First-principles data

Compound	Space group	System	experiment	Method	Remark	Result
tetragonal MgBeGeSe₄	I4̄	-	-	HSE06	-	theoretical minimum vertical gap between the valence and conduction bands 3.07 eV
half-Heusler NaMgP	F-43m	carriers: holes	-	a thermal average over PBEsol's bands (fitted to HSE06's, with spin-orbit coupling)	-	hole transport effective mass m*σ from HSE06 bands 1.156 m₀
monoclinic Na₃Sc(BO₃)₂	P2₁/c	-	-	r²SCAN	-	ε∞ 2.88; min ω_opt(Γ) 54 cm-1; highest Γ-point phonon frequency including LO–TO splitting 1405 cm-1; mean polar phonon frequency 184 cm-1
tetragonal NaBaP	P4/nmm	-	NaBaP (P-62m): volume 28.37 Å³/atom (diffraction)	r²SCAN+rVV10	-	V/N 28.0 Å³/atom
rhombohedral La₂GeI₂	R3̄m	temperature: 300	-	r²SCAN+D4	-	four-phonon contribution to the total scattering rate of heat-carrying phonons at 300 K (BTE, r2SCAN) 11 %; cutoff MFP giving half of the total lattice thermal conductivity at 300 K by the BTE with the r2SCAN meta-GGA 38.2 nm
trigonal In₂TaBrF₆	P3̄	-	-	r²SCAN+rVV10	-	volumetric mass density 4.83 g/cm³; energy relative to competing phases 41 meV/atom; cohesive energy per atom 4.67 eV per atom
Tl2Pd5Se6	R-3m	-	-	r²SCAN	-	volumetric mass density 8.07 g/cm³; cohesive energy per atom 3.48 eV per atom; electronic density of states at the Fermi level N(EF) 0.198 per eV per atom
tetragonal Li₂CrF₆	P4₂/mnm	-	-	r²SCAN+U	the magnetic order is undecided	highest magnetic moment on any atom 1.64 μ_B; spontaneous magnetization 0.25 T; energy change from FM to the most stable non-FM ordering 1 meV per magnetic atom
BiPt2O4	I41/a	-	-	r²SCAN	-	formation enthalpy -0.86 eV per atom
trigonal Sc₂TiN₃	P3̄m1	-	-	r²SCAN	-	optical transmission window width above the lowest-energy plasmon 0.00 eV; energy width of the hyperbolic regime 0.25 eV; chroma 4; CIELAB L* 52; red–green coordinate a* -2; b* 3
cubic spinel Ge₃N₄	-	-	-	r²SCAN, averaged at 300 K	-	average effective mass of holes 1.13 m₀
orthorhombic LiPdSb	Cmcm	-	-	r²SCAN	-	formation enthalpy -0.58 eV per atom
Ni2MnSi	Fm-3m	-	-	r²SCAN	-	volumetric mass density 7.33 g/cm³; energy relative to competing phases 70 meV/atom; cohesive energy per atom 4.74 eV per atom; electronic density of states at the Fermi level N(EF) 0.50 per eV per atom
hexagonal BaPd	P6₃/mmc	-	-	r²SCAN	-	formation enthalpy -0.59 eV per atom
triclinic KCO₃	P1̄	-	-	evGW0	-	theoretical electronic band gap 9.28 eV
tetragonal SnClF	P4/nmm	-	SnClF (Pnma): volume 22.59 Å³/atom (diffraction)	r²SCAN+rVV10	-	V/N 19.3 Å³/atom
monoclinic NaAcSb₂Se	P2₁/m	-	-	r²SCAN+rVV10, from the optical spectrum	-	free-carrier plasma frequency ωp 1.51 eV
tetragonal CaHF	P4₂/mmc	-	-	HSE06	-	theoretical electronic band gap 4.23 eV
Yb3Mg	Pm-3m	-	-	r²SCAN+rVV10	-	volumetric mass density 7.30 g/cm³; cohesive energy per atom 2.16 eV per atom; electronic density of states at the Fermi level N(EF) 1.39 per eV per atom
tetragonal ThSbAs	P4/nmm	-	-	r²SCAN+rVV10	-	V/N 26.4 Å³/atom
monoclinic PbYBiSe₄	P2/m	-	-	r²SCAN	-	ε∞ 13.97
NaSbTe2	R-3m	-	NaSbTe2 (cubic, Fm-3m): density 5.24 g/cm³ (calculated from lattice parameters; quenched, metastable)	r²SCAN	-	volumetric mass density 5.24 g/cm³; energy relative to competing phases -27 meV/atom; cohesive energy per atom 2.58 eV per atom
tetragonal BiCO₂I₃	P4/mmm	-	-	r²SCAN+D4	-	magnetization M 0.00 μB per atom
Y2WRuB4	P21/m	-	-	r²SCAN	-	V/N 12.8 Å³/atom